{"formula": "MgZn3O4", "sg": "Pmm2", "case": "-1.6% uniaxial strain along [100]", "xc": "PET-OMat-S+D3(BJ) (machine-learned potential)", "energy relative to the unstrained cell [meV/atom]": 1.134, "uniaxial stress, positive in tension [GPa]": -1.901}
{"formula": "silver gallium telluride", "sg": "R3m", "xc": "rev-vdW-DF2", "volume [Å³ per atom]": 25.3, "observed": "AgGaTe2 (I-42d): volume 29.51 Å³/atom (diffraction)"}